Computed values

We ran HSE06 on TaNbPd4 (Cmmm) and found that its enthalpy of formation is -0.6 eV per atom.
We ran MACE-MPA-0 (machine-learned potential) on ZrPt7 (No. 139) (remark: without LO-TO splitting) and found that its highest-frequency Γ mode without LO–TO splitting is 192 1/cm.
We ran r²SCAN on Ag2Cu2O3 (No. 141) (P = 6 GPa) and found that its (V − V0)/V0 is -4.473 %.
We ran r²SCAN on VGa2 (No. 70) and found that its V/N is 17 Å^3/atom.
When CrCl2 (chromium dichloride) (No. 4) is calculated with MS0, the largest local spin magnetic moment μ_spin is 3.721 Bohr magnetons. When CrCl2 (Pnnm) is measured, the ordered moment is 3.68 μB (for Cr, 4.2 K).
We ran r²SCAN on CrMnPt6 (P4/mmm) (+1% biaxial strain in the (110) plane) and found that its net magnetization is 1.0 μB/atom.
We ran PBEsol on In3GaP4 (No. 38) ((001) plane strained biaxially by +0.75%) and found that its calculated min. direct gap is 0.532 eV. Measurements on In0.75Ga0.25P (P63mc) find a band gap of 1.6 eV (nanostructure, 10 K, photoluminescence assigned to band-to-band emission).
When PtRh3Al4 (No. 229) is calculated with r²SCAN, the DOS within ~0.2 eV of EF is 0.502 states/eV per atom.